Computed values

BaC₂CdO₆ (R-3m, #166) | MACE-MPA-0 (machine-learned potential) | average volume per atom: 14.4 A^3/atom
Al₄Cu₃Ti₇ (P4mm, #99), (001) in-plane biaxial strain of -2% | EAM (force field) | average volume per atom: 16.1 A^3/atom
InGaSe2 (P-3m1), -2.4% biaxial strain in the (0001) plane | PBE+D3(BJ) | average volume per atom: 26.0 A^3/atom
Mo2SeS3 (P3m1), +1.6% biaxial strain in the (0001) plane | GFN1-xTB (tight binding) (remark: doubtful: it relaxed to a cell whose proportions differ from the given one's by over 8%) | average volume per atom: 19.0 A^3/atom
CuGaO₈W₂ (P2, #3), uniaxial strain ε = -3.6% along [001] | PET-MAD-S 1.6 (machine-learned potential) | average volume per atom: 10.6 A^3/atom
SiGe (Pmma), -2.4% biaxial strain in the (100) plane | PW91 | average volume per atom: 21.3 A^3/atom
AgAlCl₆Cs₂ (Fm-3m, #225) | MACE-MPA-0 (machine-learned potential) | average volume per atom: 27.8 A^3/atom
chalcopyrite beryllium silicon nitride (I-42d, #122), at 2.5 GPa | PET-OMat-S (machine-learned potential) | average volume per atom: 8.4 A^3/atom; vs expt.: BeSiN2 (Pna21) at ambient pressure: volume = 8.36 Å³/atom (diffraction)
NaScF₄ (sodium tetrafluoroscandate) (P-6, #174), (11-20) in-plane biaxial strain of +2% | PET-OMat-S (machine-learned potential) | average volume per atom: 11.2 A^3/atom; vs expt.: unstrained NaScF4 (P31): volume = 12.50 Å³/atom (293 K, diffraction)
AsK₂SbSn₂ (P3m1, #156), uniaxial strain ε = -1% along [1-100] | PBE | average volume per atom: 35.2 A^3/atom
CuGa (P4/mmm, #123) | PET-MAD-S 1.6 (machine-learned potential) | average volume per atom: 13.4 A^3/atom
MgCoZn8O10 (P3m1) | PBE+U | average volume per atom: 12.4 A^3/atom
TaTiC2 (P4/mmm) | LDA | average volume per atom: 10.3 A^3/atom
Ge₂Si₂TaTi (F222, #22) | r2SCAN | average volume per atom: 15.1 A^3/atom
ZrBr₄ (zirconium(IV) bromide) (P2/c, #13), (001) in-plane biaxial strain of +3% | r2SCAN+D3(BJ) | average volume per atom: 34.0 A^3/atom
CoO₂Zn (P3m1, #156), (0001) in-plane biaxial strain of +1.2% | PBEsol | average volume per atom: 11.6 A^3/atom
Sr2HfSnO6 (P4/mmm), started as P4/mmm | PBEsol | average volume per atom: 13.6 A^3/atom
Al₂PSb (R3m, #160), at 4 GPa | PBEsol | average volume per atom: 23.2 A^3/atom
I₂MoP₂V (P-6m2, #187) | rev-vdW-DF2 | average volume per atom: 23.9 A^3/atom
BaSrTi₂O₆ (BST 50/50) (Fm-3m, #225), (111) in-plane biaxial strain of +2% | rigid-ion Morse (force field) | average volume per atom: 12.8 A^3/atom
MoO₁₂W₃ (I4mm, #107) | MACE-MPA-0 (machine-learned potential) | average volume per atom: 14.5 A^3/atom
Ga₂KZn₂ (P4/nmm, #129) | PW91 | average volume per atom: 22.1 A^3/atom
CaCuO₂ (P4/mmm, #123), (001) in-plane biaxial strain of +3.6% | LDA | average volume per atom: 11.8 A^3/atom
MoS₅V (I4mm, #107) | PBE | average volume per atom: 30.6 A^3/atom
HfLiZr₂ (Pmm2, #25), at 6 GPa | LDA | average volume per atom: 18.8 A^3/atom
CdO₄SnZn₂ (Amm2, #38) | PET-OMat-S (machine-learned potential) | average volume per atom: 15.9 A^3/atom
WSeS (tungsten sulfide selenide) (P-6m2, #187), (0001) in-plane biaxial strain of +2.4% | GFN1-xTB (tight binding) | average volume per atom: 18.6 A^3/atom
BiGeSbTe₄ (P2/m, #10) | PET-OMat-S (machine-learned potential) | average volume per atom: 31.1 A^3/atom
Ba2ZrPbO6 (I4/m), +1.6% biaxial strain in the (001) plane | r2SCAN | average volume per atom: 15.6 A^3/atom
TiZrC2 (P4/mmm) | PBE | average volume per atom: 11.7 A^3/atom
zinc-blende indium(III) phosphide, uniaxial strain ε = -1.5% along [110] | SevenNet-0+D3(BJ) (machine-learned potential) | average volume per atom: 25.4 A^3/atom; vs expt.: unstrained InP (F-43m): volume = 25.41 Å³/atom (diffraction)
Pt3PdSi4 (Pm), -2% uniaxial strain along [100] | PBE | average volume per atom: 15.2 A^3/atom